Computed values

We ran optB86b-vdW on the neutral point defect Si_N (next to 3 Si) in Ge₃Si₃N₈ [P6̄, hexagonal] (28-atom cell, from the pure elements) (remark: doubtful: it includes the strain energy of another functional's geometry) and found that its formation energy is 8.03 eV. We ran DFT (PBE) on a (101̄0) slab of Al₂Ru₄NbTi [R3̄m, rhombohedral] (6.3 Å film) and found that its work function is 4.20 eV. When a freestanding sheet of boron arsenide (BAs) [P6₃/mmc, hexagonal] (1 layer) is calculated with PET-OMAD-S (machine-learned potential) (remark: doubtful: it includes the strain energy of another functional's geometry), the formation energy is 0.45 eV/atom. When the (10-10) surface of PdCo2 [P-3m1] (6.8 Å film) is calculated with DFT (PBE), the magnetic moment is 1.31 μB/atom. When a (112̄0) slab of NaGeN [P6₃mc, hexagonal] (9.3 Å film) is calculated with PBE+D3, the ionization potential is 2.87 eV. When a (0 1 0) slab of WCa₂N₂ [C2/m, monoclinic] (7.8 Å film) is calculated with RPBE (remark: doubtful: it includes the strain energy of another functional's geometry), the surface energy is 0.79 J/m2. When the (10-11) surface of hcp Y [P63/mmc] (8.2 Å film) is calculated with DFT (r2SCAN), the density of states within about 0.2 eV of the Fermi level is 2.108 states/eV per atom. When a freestanding sheet of SnGeS₂TeSe is calculated with hybrid DFT (HSE06) (remark: doubtful: this k-mesh is coarse for a metal), the work function is 5.41 eV. We ran hybrid DFT (HSE06) on a (0001) slab of hexagonal sodium bismuthide [P6₃/mmc, hexagonal] (5.6 Å film) and found that its calculated band gap is 0.00 eV. Measurements on Na3Bi (bilayer (two triple layers), (001) oriented, P63/mmc) find a band gap of 0.41 eV (few layers, film, 2 layers, 5 K, scanning tunnelling spectroscopy). When a neutral Ti interstitial in HfTi3O8 [C222] (36-atom cell, from the pure elements) is calculated with WC (remark: doubtful: it includes the strain energy of another functional's geometry), the formation energy is -1.01 eV. When a (0 0 1) slab of Fe₂MoB₄ [Immm, orthorhombic] (12.5 Å film) is calculated with DFT (PBEsol), the mean distance to the nearest neighbour is 1.935 Å, the distance between the film's outermost nuclei is 10.81 Å and the shortest distance between two atoms is 1.780 Å. We ran MACE-MPA-0 (machine-learned potential) on Hf₂SrBaO₆ [Amm2, orthorhombic] and found that its shear modulus (Hill average) is 91.30 GPa, its Young's modulus (Hill average) is 226.9 GPa, its highest zone-centre vibration of the computed cell is 760.3 cm⁻¹, its Poisson's ratio (Hill average) is 0.242, its longitudinal speed of sound in a polycrystal is 5.881 km/s and its transverse speed of sound in a polycrystal is 3.429 km/s. We ran DFT (r2SCAN) on a neutral Na vacancy in NaReO4 [C2/c] (24-atom cell) and found that its net spin moment of the cell is 0.999 μB and its largest spin moment on one atom is 0.098 μB. We ran vdW-DF-cx on the point defect Ag_Rh in RhRu₅ [Pmm2, orthorhombic] (25% Ag) and found that its density of states within about 0.4 eV of the Fermi level is 0.954 states/eV per atom. When HfZrCl8 [P2] is calculated with DFT (r2SCAN) (remark: doubtful: it includes the strain energy of another functional's geometry), the energy of mixing from HfCl4 and ZrCl4 in the P2/c structure is -0.053 meV/atom. When a (112̄0) slab of Cd₂Pb₃SeTe₄ [R3̄m, rhombohedral] (8.8 Å film) is calculated with MACE-MPA-0 (machine-learned potential), the surface energy is 0.10 J/m2.